Computed values

| Crystal | Space group | Method | V/N [Å^3/atom] | lab value |
|---|---|---|---|---|
| ordered TiGe₀.₅Si₀.₅O₄ | C2, no. 5 | MACE-MPA-0 (machine-learned potential) | 20.0 | - |
| SnAlY₂Si₂ | P1̄, no. 2 | AM05 | 20.5 | - |
| ReMoS₄ | Pmma, no. 51 | rev-vdW-DF2 | 17.6 | - |
| ordered SnSi₀.₅Ge₁.₅N₄ | Pm, no. 6 | PET-OMat-S (machine-learned potential) | 13.6 | - |
| AgCuLiTeS₃I | P1, no. 1 | DFT-PBEsol | 23.3 | - |
| ilmenite-type cadmium metastannate | - | DFT-PBEsol | 13.4 | - |
| In2AlP2Sb | Imm2 | MACE-MPA-0 (machine-learned potential) | 27.3 | - |
| δ-SnAu | P6₃/mmc, no. 194 | SevenNet-l3i5 (machine-learned potential) | 23.9 | volume = 22.35 Å³/atom (diffraction) |
| diarsenic trioxide (As₂O₃) | Fdd2, no. 43 | PBE+D2 | 17.1 | As2O3 (P21/c): volume = 15.74 Å³/atom (diffraction) |
| Y2Sc4InGaN8 | Fmm2 | PET-OMat-S (machine-learned potential) | 12.5 | - |
| ZnCd3S3Se | Cm | DFT-PBEsol | 24.1 | - |
| SnGeSi₄O₁₂ | C2, no. 5 | MACE-MPA-0 (machine-learned potential) | 14.3 | - |